Computed values

BaAgGa6 (space group P4/mmm), neutral Ba vacancy, 32-atom cell; r2SCAN meta-GGA (remark: doubtful: the average over energy may be far from the value at the Fermi level itself, and can even change the other way); D(E) averaged from about 0.4 eV below to about 0.4 eV above EF: 0.287 states/eV per atom
Os2SiGe (space group P21); G0W0+BSE; median photon energy hν for optical transitions: 3.216 eV
IrRhSnZn (space group F-43m); r²SCAN+SOC (remark: doubtful: it includes the strain energy of another functional's geometry); E_f: -0.33 eV atom⁻¹
CsIrS2 (space group P6_3/mmc), (11-20)-oriented surface, film 7.5 angstroms in thickness; r2SCAN meta-GGA; IP: 3.07 eV
α-O8V2Zn3, point defect Cd(V), on 1 of 4 sublattice sites; DFT (PBEsol) (remark: doubtful: the moment doesn't fit the electron count, so bands are partly filled on this k-mesh); calculated largest Eg near the Fermi energy: 2.118 eV; calculated energy of the lowest unoccupied state relative to the highest occupied state: 0.000 eV; vs measured: undoped O8V2Zn3 (Cmce): band gap = 2.96 eV (powder, UV-vis absorption edge with integrating sphere)
Zr5MnSb3 (space group P63/mcm), Ti substituting for Zr (8-fold site), 1 in 20; r²SCAN+rVV10; D(E) averaged from about 0.4 eV below to about 0.4 eV above EF: 0.669 states/eV per atom; spin polarization ratio near the Fermi energy: -6.98 %; maximum spin magnetic moment on a single atom: 3.262 Bohr magnetons
Al2AsGa2P3 (space group P3m1), neutral point defect Vac(Al) (next to 4 P), cell size N_atoms = 32; DFT (PBEsol); calculated energy of the lowest unoccupied state relative to the highest occupied state: 0.000 eV
Ge10SiSn (space group P3m1), neutral point defect Vac(Si), 48 atoms per supercell, pure elements as reference; DFT-LDA (remark: doubtful: it includes the strain energy of another functional's geometry); formation enthalpy: 2.36 eV
CaIn2Pd4, slab model of the (100) surface, ~12 Å thick, indexed on the ordered crystal's axes, outermost Ca replaced by Sr; DFT (PBEsol); calculated band gap Eg: 0.00 eV
CoNi3Cu2 (space group Pmn21), (100) surface, 3.7 Å film; DFT (PBEsol); mean nearest-neighbour distance: 2.334 Å; film thickness measured between the outermost atomic centers: 2.430 Å; shortest interatomic distance: 2.167 Å
Zr4FeAg (space group P4/mcc); DFT (PBEsol); D(E) averaged from about 0.4 eV below to about 0.4 eV above EF: 1.222 states/eV per atom; G_Hill: 23.34 GPa; Young's modulus (Voigt–Reuss–Hill average): 65.41 GPa; C11: 148.5 GPa; C12: 120.8 GPa; C13: 81.56 GPa
CuGaO6SiSn (space group R3); MACE-MPA-0 (machine-learned potential); G_Hill: 65.47 GPa; Young's modulus (Voigt–Reuss–Hill average): 173.9 GPa; C11: 334.3 GPa; C12: 171.6 GPa; C13: 87.43 GPa; C33: 220.8 GPa
Sr2Ni3 (space group Cmce), (110) surface, 4.5 Å film; HSE12; work function φ: 1.91 eV
GeSe6Sn5 (space group C2/m), (0 1 0)-oriented surface, film 6.2 angstroms in thickness; r2SCAN meta-GGA; work function φ: 4.29 eV
La5TeZn2 (space group I4/mcm), neutral point defect Te(i), 32 atoms per supercell, pure elements as reference; r²SCAN+D4 (remark: doubtful); formation enthalpy: -1.72 eV
BaMnO3 (space group R3m), point defect S(O) (site 3 of 3), on 1 of 18 sublattice sites; r2SCAN meta-GGA; lattice constant a: 5.739 Å; lattice parameter c: 21.20 Å; average distance from the dopant site to its 2 nearest neighbors: 2.300 Å; ΔV/V (per-atom volumes): 3.925 %
SrAuSbTe3 (space group P21/m); DFT (PBEsol); lattice constant a: 8.769 Å; length of lattice vector b: 4.382 Å; lattice parameter c: 9.634 Å
CsScGeBr6 (space group P312), (11-20) surface, 14.0 Å film; HSE06 hybrid DFT; calculated min. direct gap: 3.942 eV
Pb2S3Se3Sn4 (space group P-3m1), (10-10)-oriented surface, film 10.8 angstroms in thickness; HSE06 hybrid DFT; conduction band minimum below the vacuum level: 4.11 eV
B2 RuAl (space group Pm-3m), Bi substituting for Ru, 1 in 16; DFT (PBEsol); D(E) averaged from about 0.4 eV below to about 0.4 eV above EF: 0.620 states/eV per atom
CoNi3Cu3 (space group Imm2); r2SCAN meta-GGA; lattice constant a: 2.473 Å; length of lattice vector b: 3.561 Å; lattice parameter c: 17.39 Å; density ρ: 9.232 g/cm3; mean nearest-neighbour distance: 2.442 Å; mean interatomic distance between nickel and its 12 nearest neighbouring atoms: 2.484 Å
Cd2MgS2Se (space group Imm2), (1 0 0)-oriented surface, film 6.2 angstroms in thickness; r2SCAN meta-GGA; conduction band minimum below the vacuum level: 3.74 eV
S2Sb6Te7 (space group C2/m), (1 0 0)-oriented surface, film 8.3 angstroms in thickness; GAM; IP: 4.67 eV
O3PbSn (space group C2/c); r2SCAN meta-GGA; calculated largest Eg near the Fermi energy: 2.162 eV; calculated energy of the lowest unoccupied state relative to the highest occupied state: 2.162 eV; vs measured: O3PbSn (Fd-3m): band gap = 2.8 eV (powder, UV-vis diffuse reflectance)
BaBr3Rb (space group Pmmn), (1 0 0)-oriented surface, film 12.2 angstroms in thickness; r²SCAN+rVV10; IP: 5.66 eV
BeCr4Ru8Sn3 (space group Pm-3m); DFT-LDA (remark: not the ground state); volume: 13.5 A^3/atom
HfMo23Ge8 (space group I-4m2); r²SCAN+SOC; D(E) averaged from about 0.4 eV below to about 0.4 eV above EF: 0.472 states/eV per atom
AgMo5 (space group P2/m); DFT (PBEsol); wavenumber of the lowest-lying optical phonon at the Brillouin zone centre (negative if imaginary): 64.37 cm-1
Co2FeSi (space group Fm-3m), point defect W(Si), on 1 of 8 sublattice sites; DFT (PBEsol); substitution energy: 2.00 eV
Ag6GaAl (space group P4/mmm), Cd substituting for Ag (next to 8 Ag and 4 Ga), 1 in 24; vdW-DF-cx; D(E) averaged from about 0.4 eV below to about 0.4 eV above EF: 0.301 states/eV per atom
Ag2GeS3 (space group Cm), point defect Cd(Ag), on 1 of 12 sublattice sites; r²SCAN+rVV10+SOC (remark: doubtful: it includes the strain energy of another functional's geometry); substitution energy: -0.25 eV
CaCo4In6 (space group I-42m), (0 0 1)-oriented surface, film 9.5 angstroms in thickness; HSE06 hybrid DFT; calculated band gap Eg: 0.00 eV